Simulation summary

[rev-vdW-DF2] rhombohedral graphite (C) in R-3m, sheet, 4 layers (remark: doubtful): work function Φ = 4.5 eV; vs experiment: C (graphene monolayer, P63/mmc): work function = 4.65 eV (monolayer, ultraviolet photoemission spectroscopy)
[DFT-PBE] YPtGa3 in No. 119, (100)-oriented surface, 8.1 Å film (remark: doubtful: it includes the strain energy of another functional's geometry): surface energy = 1.0 J/m^2
[DFT (r2SCAN)] Ta2Si in No. 225: density of states N(E) averaged over approximately EF ± 0.4 eV = 0.577 states/eV per atom
[DFT (LDA)] ordered Ge0.5Si0.5P in No. 8: density of states N(E) averaged over approximately EF ± 0.2 eV = 0.192 states/eV per atom, mean magnitude of the group velocity on the Fermi surface = 13.18 10⁵ m/s